- Cd₂MgSeTe₂ (P3m1): PBEsol (remark: doubtful) static dielectric constant 10.3
- FeMgPbH₆ (F4̄3m): PBE hole mass (harmonic mean over directions) 2.942 m_e
- ordered W₀.₅Mo₀.₅Te₂ (Cc): optB88-vdW volume 26.9 Å³/atom
- AgPtLa₂Ge₂ (P6̄m2): LAK computed band gap 0.00 eV
- cubic SnTiO3 (Pm-3m): HSE06 computed smallest direct gap 2.054 eV
- ordered Hf₀.₅Ti₀.₅Ir₂ (F4̄3m): PBEsol volume 16.0 Å³/atom
- ordered Cd₀.₂₅Mg₀.₇₅O (Cm): PBE density 3.887 g/cm³, mean distance to the nearest neighbour 2.016 Å, lattice constant a 12.22 Å, lattice constant b 3.373 Å, lattice constant c 5.872 Å, β of the conventional cell 118.4 °
- Al3InN4 (Pm-3m), at 6 GPa: LDA volume 9.2 Å³/atom
- Cd₂SO (P4/mmm): SevenNet-0 (machine-learned potential) volume 17.1 Å³/atom
- Bi₂K (Fd3̄m): PBE+D3(BJ) volume 35.2 Å³/atom
- Mg₂PCl (R3m): MACE-MPA-0 (machine-learned potential) shear modulus (Hill average) 8.59 GPa, Young's modulus (Hill average) 23.58 GPa, elastic constant C11 63.14 GPa, elastic constant C12 40.51 GPa, elastic constant C13 13.58 GPa, elastic constant C33 37.40 GPa
- ordered Ga₀.₅Al₀.₅N (P3m1), biaxially strained by -1% in the (112̄0) plane: SevenNet-0 (machine-learned potential) volume 11.0 Å³/atom
- SnGe2SeTe2 (P3m1), +1.8% shear strain between [0001] and [1-100]: WC (remark: doubtful: the gap is so narrow that the bands may be crossed or inverted) computed band gap 0.14 eV
- Cd₃S₂Se (P3m1), biaxially strained by -3% in the (0001) plane: PET-MAD-S 1.6+D3(BJ) (machine-learned potential) energy relative to the unstrained cell 13.21 meV/atom, mean in-plane stress, positive in tension -2.746 GPa
- brookite (TiO₂), +3% strain along the [010] axis, no transverse cell relaxation: PBE electron effective mass 1.51 m_e [experimental value: unstrained TiO2 (anatase, I41/amd): electron mass 1 m_e (smallest effective mass, slightly oxygen-deficient)]
- ordered AlP₀.₅As₀.₅ (Pmn2₁): r²SCAN+D3(BJ)-ATM formation energy -0.67 eV/atom
- W2Mo (P-3m1), +1.5% biaxial strain in the (0001) plane: revPBE density of states within about 0.2 eV of the Fermi level 0.503 states/eV per atom, mean Fermi velocity 7.590 10⁵ m/s
- Na₂Si₂O₅ (P4/mmm), +1% (100) biaxial strain, out-of-plane dimension fixed: PBE computed band gap 0.99 eV
- Mo3Se2S4, sheet: r2SCAN (remark: doubtful: it includes the strain energy of another functional's geometry) formation energy -0.91 eV/atom
- Hf₅W₃Si₆Ge₂ (Pmm2): PBE density of states within about 0.4 eV of the Fermi level 0.432 states/eV per atom
- Zn2ZrTiO6 (R-3), R-3 order with 100% unlike pairs: PBE formation energy -2.45 eV/atom
- CoFe₅Mn (Cm), +1.5% (100) biaxial strain, out-of-plane dimension fixed: MEAM (force field) energy relative to the unstrained cell 6.741 meV/atom, mean in-plane stress, positive in tension 5.902 GPa
- ZnB₄Sn (Pmmm): PBEsol density of states within about 0.2 eV of the Fermi level 0.224 states/eV per atom
- Sn₂CuAgNi₄ (R3̄m), uniaxial strain ε = +2.25% along [0001]: PBEsol lattice constant a 4.206 Å, lattice constant c 21.32 Å, density 9.818 g/cm³, mean distance to the nearest neighbour 2.553 Å, shortest distance from Sn to its first shell of neighbours 2.545 Å, longest distance from Sn to its first shell of neighbours 3.017 Å
- NaP2BiSe6 (P21): revPBE+D3(BJ) (remark: doubtful: the k-points may have missed a band edge, or a crossing of bands) electron effective mass 1.33 m_e
- NbP (P6̄m2): PBEsol lattice constant a 3.291 Å, lattice constant c 3.321 Å, density 6.606 g/cm³, mean distance to the nearest neighbour 2.523 Å, shortest distance from P to its first shell of neighbours 2.523 Å, longest distance from P to its first shell of neighbours 2.523 Å [experimental value: NbP (tetragonal, I41md): density 6.5 g/cm³ (298 K)]
- MgGeCS (Pmm2): PET-MAD-S 1.6 (machine-learned potential) shear modulus (Hill average) 47.01 GPa, Young's modulus (Hill average) 120.2 GPa, Poisson's ratio (Hill average) 0.279, longitudinal speed of sound in a polycrystal 6.628 km/s, transverse speed of sound in a polycrystal 3.672 km/s, elastic Debye temperature 475.6 K
- ordered Sn₀.₂₅Ge₀.₇₅O₂ (C2/m): PBE volume 10.4 Å³/atom
- AlMnLa₂O₆ (P4/mmm), at 8 GPa: PBEsol magnetic moment 0.33 μB/atom
- ZrSeTe (P6̄m2), +2% strain along the [112̄0] axis, no transverse cell relaxation: LDA (remark: doubtful) density of states within about 0.2 eV of the Fermi level 0.387 states/eV per atom
- α-NiS, biaxially strained by +2.4% in the (0001) plane: MACE-MPA-0 (machine-learned potential) volume 13.9 Å³/atom [experimental value: unstrained NiS (P63/mmc): volume 13.71 Å³/atom (300 K, diffraction)]
- Mn3PtCu2Sb3 (P3m1): PET-OMat-S (machine-learned potential) (remark: without LO-TO splitting) highest zone-center phonon 193 cm-1